Simulation summary

BiSbS$_{3}$, ultrathin sheet by HSE06@PBE -> calculated band gap 1.87 eV
ordered NaCl$_{0.5}$I$_{0.5}$ (R$\bar{3}$m), lattice parameters set to Ag$_{2}$ClI values by PBEsol -> calculated band gap 3.16 eV
vacancy-ordered double perovskite Cs$_{2}$SnCl$_{6}$ (Fm$\bar{3}$m) by HSE06@PBE -> calculated band gap 3.99 eV [observed: optical gap = 4.89 eV (powder, diffuse reflectance)]
YBi$_{2}$ (Cmcm) by r2SCAN -> calculated band gap 0.00 eV
ordered Ga$_{0.5}$Sc$_{0.5}$N (P3m1) by HSE06 -> calculated band gap 3.28 eV
zinc-blende CdTe (F-43m) by r2SCAN -> calculated band gap 1.16 eV [observed: band gap = 1.5 eV (single crystal, 300 K, photoacoustic absorption edge)]
ordered W$_{0.5}$Mo$_{0.5}$Se$_{2}$ (P$\bar{6}$m2), (0001) biaxial strain, ε = -1.2% by GFN1-xTB (tight binding) -> calculated band gap 1.14 eV [observed: W0.5Mo0.5Se2 (monolayer, P63/mmc): optical gap = 1.65 eV (monolayer, 12 K, photoluminescence)]
LiInO2 (I41/amd), +2% uniaxial strain along [001] by HSE06@PBE -> calculated band gap 3.25 eV [observed: unstrained LiInO2 (tetragonal, I41/amd): band gap = 4.0 eV (powder, UV-vis diffuse reflectance)]
YScInN$_{3}$ (C2/m), under 8 GPa pressure by GLLB-SC -> calculated band gap 2.71 eV
ordered Ba$_{0.5}$Sr$_{0.5}$Ti$_{0.5}$Hf$_{0.5}$O$_{3}$ (I$\bar{4}$), (110) biaxial strain, ε = +2% by GW (G0W0 from PBEsol) -> calculated band gap 4.20 eV
Li2PdI6 (I4/mmm) by HSE03 -> calculated band gap 0.48 eV
Ni$_{3}$Se$_{2}$ (R32), lattice parameters set to Ni$_{3}$S$_{2}$ values by LDA -> calculated band gap 0.00 eV
InGa$_{2}$BP$_{4}$ (P3m1), 20% unlike-species pairs, P3m1 ordering by PBEsol -> calculated band gap 0.00 eV
ordered W$_{0.75}$Mo$_{0.25}$N (Pmm2), (100) biaxial strain, ε = +1.6% by optB88-vdW -> calculated band gap 0.00 eV
WMoS2Se2 (P-6m2), -0.5% uniaxial strain along [1-100] by HSE06@PBE -> calculated band gap 1.05 eV [observed: WMoS2Se2 (alloy, P63/mmc): optical gap = 1.74 eV (nanostructure, UV-Vis absorbance)]
ordered In$_{0.25}$Ga$_{0.75}$Se$_{0.5}$S$_{0.5}$ (P3m1) by HSE06@PBE -> calculated band gap 1.48 eV
ordered Hg$_{0.5}$Zn$_{0.5}$S (P3m1), under 3 GPa pressure by PBE0@PBE -> calculated band gap 1.99 eV
ordered ZnGa$_{0.5}$In$_{1.5}$O$_{4}$ (R$\bar{3}$m), under biaxial strain of +2.4% in the (0001) plane, other dimensions fixed by HSE06@PBE -> calculated band gap 2.68 eV
InGaAl2O6 (R3), +3% uniaxial strain along [1-100] by HSE06@PBE -> calculated band gap 4.46 eV
PbSb2O6-type SrSb$_{2}$O$_{6}$ by r2SCAN -> calculated band gap 3.66 eV [observed: band gap = 5.0 eV (powder, optical)]
PdTe$_{2}$ (P$\bar{3}$m1), +2% [1$\bar{1}$00] uniaxial strain by PBEsol -> calculated band gap 0.00 eV [observed: unstrained PdTe2 (P-3m1): band gap = 0 eV (a metal, no gap)]
InSbOF$_{5}$ (C2/m) by HSE06@PBE -> calculated band gap 1.33 eV
Y$_{2}$ScBN$_{4}$ (Pmm2) by SCAN -> calculated band gap 0.45 eV
ordered PbZnS$_{1.5}$Se$_{0.5}$ (P3m1) by HSE06@PBE -> calculated band gap 1.33 eV